- zinc-blende CdS [F-43m], under +1.5% shear between [110] and [001]: HSE06 mean distance to the nearest neighbour 2.546 Å, shortest distance from Cd to its first shell of neighbours 2.546 Å, longest distance from Cd to its first shell of neighbours 2.552 Å
- scheelite-type O4ScV, under biaxial strain of -1% in the (001) plane: HSE06 calculated band gap 4.11 eV [measured: unstrained O4ScV (I41/amd): optical gap = 3.49 eV (77 K, lowest band of the luminescence excitation spectrum)]
- CsKUBr6 [F-43m], +0.5% biaxial strain in the (111) plane: PBEsol volume 36.0 Å³ per atom
- CoPt7 [I4/mmm], +1.6% biaxial (001) strain at constant perpendicular cell length: SOGGA calculated band gap 0.00 eV
- As5BGa2In2 [I-4m2]: PBEsol+D3 calculated band gap 0.00 eV
- CoNi7 [Fm-3m], under biaxial strain of -1.5% in the (001) plane: MEAM (force field) volume 10.8 Å³ per atom
- LiPt [Pmmn], with the lattice vectors of PtPd: PBEsol mean distance to the nearest neighbour 2.667 Å, mean distance from the Li site to its 12 nearest neighbours 2.767 Å
- Ni2Ti2Zn3 [C2/m]: MACE-MPA-0 (machine-learned potential) lowest optical phonon at the zone centre (negative if imaginary) 95.00 cm⁻¹
- C4Cl6 [C2/m]: HSE06+D3(BJ) energy of formation 0.10 eV per atom
- Ga2Al5Bi7 [R3m]: r2SCAN volume 32.2 Å³ per atom
- NiO4W [P2/c], under biaxial strain of -1% in the (010) plane: SevenNet-0 (machine-learned potential) volume 11.1 Å³ per atom [measured: unstrained NiO4W (P2/c): volume = 10.65 Å³/atom (diffraction)]
- C12H18Cd2Cl4N6S2 [P-1]: HSE06+D3(BJ) volume 11.9 Å³ per atom [measured: volume = 12.17 Å³/atom (150 K, diffraction)]
- AuO6Sb3 [P2/m]: WC bulk modulus 89 GPa
- Cd2Ni3Pt3 [Pmmm]: PBEsol lowest optical phonon at the zone centre (negative if imaginary) 67.06 cm⁻¹
- Ce2CN2O2 [P-3m1], on the lattice of Sm2CN2O2: PBEsol+SOC net moment 0.27 μB per atom
- IrCuO3 [C2/m]: HSE06 calculated band gap 0.00 eV
- RuSi2 [P4/mmm]: PBEsol energy of formation -0.47 eV per atom [measured: RuSi2 (phase not stated): formation enthalpy = -16 kcal/mol (298 K)]
- ordered In0.4Al0.6As0.8Sb0.2 [Imm2]: PET-OMat-S (machine-learned potential) bulk modulus 55 GPa
- F2HTl [R-3m]: PBEsol (remark: doubtful) transverse speed of sound in a polycrystal 0.788 km/s, elastic Debye temperature 99.78 K
- Sr2TaO4 [I4/mmm], -1.5% uniaxial strain along [100]: MS-B86bl volume 14.8 Å³ per atom
- Hf4Au4BiSb3 [Fmm2]: HSE06+D3(BJ) density of states within about 0.4 eV of the Fermi level 0.347 states/eV per atom
- BaMnO6Os [P-31c]: PET-OMat-S (machine-learned potential) highest zone-centre vibration of the computed cell 670.3 cm⁻¹, energy relative to the P312 order -0.018 meV/atom
- ordered Hf0.5Zr1.5PbAs [P-3m1], P-3m1 atomic arrangement with 17% mixed pairs: r2SCAN density 9.269 g/cm³, mean distance to the nearest neighbour 2.756 Å, lattice constant a 3.841 Å, lattice constant c 28.50 Å
- GeSi3Ta3Zr [Pm]: PET-OMat-S (machine-learned potential) lowest optical phonon at the zone centre (negative if imaginary) 102.6 cm⁻¹